Computed values

KCdCrBr6 (space group P312), -1% biaxial strain in the (0001) plane
functional: GGA-PBEsol
V/N: 31.9 A^3/atom

CrVF6 (space group R-3), on the lattice of CrMoF6
functional: HSE
computed band gap Eg: 3.71 eV

CdP2 (space group Pna2_1), +2% biaxial strain in the (100) plane
functional: HSE
computed band gap Eg: 2.05 eV
experiment: unstrained CdP2 (P43212): band gap 2.02 eV (single crystal, 293 K)

C5H13Cl3N2Zn (space group P2_1)
functional: PBEsol+SOC
computed band gap Eg: 4.99 eV

Zr2Mo2C3N (space group R-3m)
functional: GGA-PBEsol
formation energy: -0.53 eV per atom

elpasolite Cs2AgBiCl6, -1.5% biaxial strain in the (001) plane
functional: r²SCAN
hole conductivity effective mass (directional harmonic mean): 0.403 m_e
E(ε) − E(0): 2.851 meV per atom
mean in-plane stress (negative in compression): -0.892 GPa

TiFe2Zn (space group P4/mmm), on the lattice of TiFe2Cd
functional: r²SCAN
remark: doubtful
⟨dNN⟩: 2.693 Å
mean bond length between the Zn site and its 14 nearest neighbours: 2.871 Å

AgC5N6H3 (space group P21/c), +2.4% uniaxial strain along [001], other dimensions held
functional: MS0
computed band gap Eg: 2.06 eV

Pd2MnGa (space group Fm-3m), on the lattice of Co2MnGa
functional: r²SCAN+SOC
DOS within ~0.2 eV of EF: 0.384 states/eV per atom
maximum local spin moment: 3.679 μB
highest atom-resolved orbital moment mL in absolute value: 0.010 μB

Au7Ag2 (space group P-31m)
functional: r²SCAN
computed band gap Eg: 0.00 eV

ordered Ba0.5Sr0.5Co2O4 (space group P-3)
functional: r²SCAN
net spin moment: 0.00 μB per atom

SrPbCo4C4 (space group I422)
functional: GGA-PBEsol
V/N: 15.4 A^3/atom